Computed values

With r2SCAN, we obtain for ordered CuBr₀.₇₅Cl₀.₂₅ (space group #221) (remark: without LO-TO splitting) a maximum zone-center phonon frequency (no LO-TO splitting) of 155 1/cm. With PET-OMat-S (machine-learned potential), we obtain for Ag₄CuNiSn₂ (space group #115) (remark: without LO-TO splitting) a maximum zone-center phonon frequency (no LO-TO splitting) of 169 1/cm. With SevenNet-0 (machine-learned potential), we obtain for Sc₄ZnPb (space group #187) (remark: without LO-TO splitting) a maximum zone-center phonon frequency (no LO-TO splitting) of 200 1/cm. With MACE-MPA-0+D3(BJ) (machine-learned potential), we obtain for Ba₂CaTi₃O₉ (space group #123) (remark: without LO-TO splitting) a maximum zone-center phonon frequency (no LO-TO splitting) of 832 1/cm. Calculations on Ba₂ZrPbO₆ (space group #123) with MACE-MPA-0 (machine-learned potential) (remark: without LO-TO splitting) yield a maximum zone-center phonon frequency (no LO-TO splitting) of 634 1/cm. With PBE+D3(BJ), we obtain for ordered In₀.₇₅Ga₀.₂₅Se (space group #156) (remark: without LO-TO splitting) a maximum zone-center phonon frequency (no LO-TO splitting) of 258 1/cm. With PET-OMAD-S (machine-learned potential), we obtain for a 2D sheet of NbSSe (remark: without LO-TO splitting) a maximum zone-center phonon frequency (no LO-TO splitting) of 356 1/cm. With r2SCAN, we obtain for hcp Ag (space group #194) (remark: without LO-TO splitting) a maximum zone-center phonon frequency (no LO-TO splitting) of 167 1/cm. Calculations on GeO₂ (space group #141) with SevenNet-0+D3(BJ) (machine-learned potential) (remark: without LO-TO splitting) yield a maximum zone-center phonon frequency (no LO-TO splitting) of 825 1/cm. In the lab, GeO2 (rutile, P42/mnm) shows a highest zone-centre phonon of 870 cm⁻¹ (single crystal, B2g, Raman). With EAM (force field), we obtain for AgAl (space group P-6m2) (remark: doubtful: it relaxed to a cell whose proportions differ from the given one's by over 8%; without LO-TO splitting) a maximum zone-center phonon frequency (no LO-TO splitting) of 247 1/cm. Calculations on Mg₄Zn₃O₇ (space group #44) with rigid-ion Morse (force field) (remark: without LO-TO splitting) yield a maximum zone-center phonon frequency (no LO-TO splitting) of 694 1/cm. With PBE+D3(BJ), we obtain for ordered In₀.₅Ga₀.₅Se (space group #160) (remark: without LO-TO splitting) a maximum zone-center phonon frequency (no LO-TO splitting) of 263 1/cm. With PBE, we obtain for zinc-blende GaSb (space group F-43m) (remark: without LO-TO splitting) a maximum zone-center phonon frequency (no LO-TO splitting) of 211 1/cm. In experiments on it, the highest zone-centre phonon is 225.6 cm⁻¹ (zinc blende, Raman scattering). Calculations on Cd₂HgS₃ (space group #156) ((0001) plane strained biaxially by +1%) with PBE (remark: without LO-TO splitting) yield a maximum zone-center phonon frequency (no LO-TO splitting) of 272 1/cm. Calculations on Ta₂S₅ (space group #55) with PBEsol (remark: without LO-TO splitting) yield a maximum zone-center phonon frequency (no LO-TO splitting) of 489 1/cm. With PBEsol, we obtain for a 2D sheet of ZrSSe (strained +0.5% along both in-plane axes) (remark: without LO-TO splitting) a maximum zone-center phonon frequency (no LO-TO splitting) of 316 1/cm.